crystal & symmetry & case & experiment & theory & volume per atom [Å^3/atom] \\
\hline
rhombohedral Lu$_2$YBiO$_6$ & No. 146 & - & - & PBEsol & 14.3 \\
orthorhombic SrPbSb$_2$O$_4$Cl$_2$ & No. 38 & - & - & MACE-MPA-0+D3(BJ) (machine-learned potential) & 18.9 \\
cubic MnRhPtAl & No. 216 & - & - & MS0 & 13.9 \\
TiAg & P-6m2 & 1 + 1 superlattice & TiAg (P4/mmm): volume = 17.17 Å³/atom (diffraction) & rMS-RPBEl & 17.0 \\
orthorhombic LuScB$_4$ & No. 47 & - & - & r2SCAN+SOC & 10.6 \\
rhombohedral SiSn & No. 166 & -1% [0001] uniaxial strain & - & GFN1-xTB (tight binding) & 26.4 \\
cubic HfFe$_5$ & No. 216 & +2.4% [110] uniaxial strain & - & PET-OMat-S (machine-learned potential) & 13.0 \\
1T-niobium diselenide & - & -0.75% [1$\bar{1}$00] uniaxial strain & unstrained NbSe2 (P-6m2): volume = 22.24 Å³/atom (diffraction) & vdW-DF-cx & 21.6 \\